At the r²SCAN+rVV10 level, rhombohedral DyRbS<sub>2</sub> (space group R-3m) shows a V/N of 26.8 A^3/atom. When it is measured, the volume is 27.22 Å³/atom (293 K, diffraction).
According to r²SCAN+U, monoclinic VBaF<sub>6</sub> (space group C2/m) has a ρ<sub>calc</sub> of 4.46 g/cm³.
At the r²SCAN level, TaCrPt6 (space group P4/mmm) shows an avg. Bader vol. (Ta) of 11.4 Å3, an avg. Bader vol. (Cr) of 10.0 Å3 and an avg. Bader vol. (Pt) of 16.8 Å3.
At the r²SCAN+U level, cubic CoMg<sub>2</sub>O<sub>4</sub> (space group Fd-3m) shows a V/N of 10.3 A^3/atom.
According to r²SCAN, triclinic MoSmO<sub>4</sub>Br (space group P-1) (remark: 4f levels left out) has an E above hull of 0.0 meV/atom and a ρ<sub>calc</sub> of 5.02 g/cm³.
According to r²SCAN, BaMgAg2Au (space group Imm2) has an ε′(633 nm) of -10 and an ε″(633 nm) of 9.8.
At the r²SCAN level, tetragonal Sn<sub>2</sub>Ni<sub>9</sub>W (space group P4/mmm) shows a V/N of 12.2 A^3/atom.
At the r²SCAN+rVV10 level, triclinic C<sub>11</sub>H<sub>11</sub>ClN<sub>2</sub>Sn (space group P-1) shows a modulus of elasticity in shear of 4.7 GPa, a Young modulus of 12.4 GPa, a Poisson ratio of 0.32, a ρ<sub>calc</sub> of 1.95 g/cm³, a bulk modulus of elasticity of 10.8 GPa and a universal anisotropy index A^U of 3.9.
According to r²SCAN+U, orthorhombic Ni<sub>2</sub>Ca<sub>2</sub>O<sub>5</sub> (space group Pbam) has an elastic constant C<sub>11</sub> of 171 GPa, an elastic constant C<sub>12</sub> of 103 GPa, an elastic constant C<sub>13</sub> of 85.7 GPa, an elastic constant C<sub>22</sub> of 146 GPa, an elastic constant C<sub>23</sub> of 97.9 GPa and an elastic constant C<sub>33</sub> of 224 GPa.
At the r²SCAN level, hexagonal GaRuSc (space group P-62m) shows an unscreened Drude ħω_p of 2.48 eV, a minimum Drude plasma frequency over polarization directions of 2.05 eV, a ħω of the lowest plasmon of 14.65 eV, a solar absorptance α<sub>s</sub> (opaque) of 48 %, a luminous transmittance T<sub>lum</sub> for a 10 nm thin film of 21 % and a width of the hyperbolic region of 0.00 eV.
According to r²SCAN+U, YNi4Au3O12 (space group Im-3) has an occupation n_4d per Y atom of 1.1, a barycentre of the filled part of the Y 4d band referenced to the Fermi energy of -3.38 eV, an occupation n_3d per Ni atom of 8.1, a barycentre of the filled part of the Ni 3d band referenced to the Fermi energy of -3.58 eV, an occupation n_5d per Au atom of 8.7 and a barycentre of the filled part of the Au 5d band referenced to the Fermi energy of -3.84 eV.
At the r²SCAN level, rhombohedral WY<sub>6</sub>O<sub>12</sub> (space group R-3) shows an effective mass of electrons of 9.40 m0.
According to r²SCAN, cubic AlPdNiTi (space group F-43m) has a ΔE<sub>f</sub> of -0.66 eV per atom.
At the r²SCAN level, hexagonal Ga<sub>5</sub>InSrBa<sub>4</sub> (space group P-6m2) shows an ε′(633 nm) of 2.0 and an ε″(633 nm) of 18.
At the r²SCAN level, orthorhombic Mg<sub>4</sub>La<sub>3</sub>Ca (space group Pmmm) shows a ΔE<sub>f</sub> of -0.11 eV per atom.
According to r²SCAN+rVV10, orthorhombic SrTeSe<sub>2</sub> (space group Cmc2<sub>1</sub>) has a ΔE<sub>f</sub> of -1.15 eV per atom.